Calculated properties

- zinc-blende CdTe [F-43m], +3.6% [001] uniaxial strain: rSCAN (remark: without LO-TO splitting) maximum zone-center phonon frequency (no LO-TO splitting) 137 cm⁻¹ [experiment: unstrained CdTe (F-43m): highest zone-centre phonon 141 cm⁻¹ (Raman scattering)]
- 1T-PtSe2 [P-3m1], +1% uniaxial strain along [0001]: rev-vdW-DF2 (remark: without LO-TO splitting) maximum zone-center phonon frequency (no LO-TO splitting) 221 cm⁻¹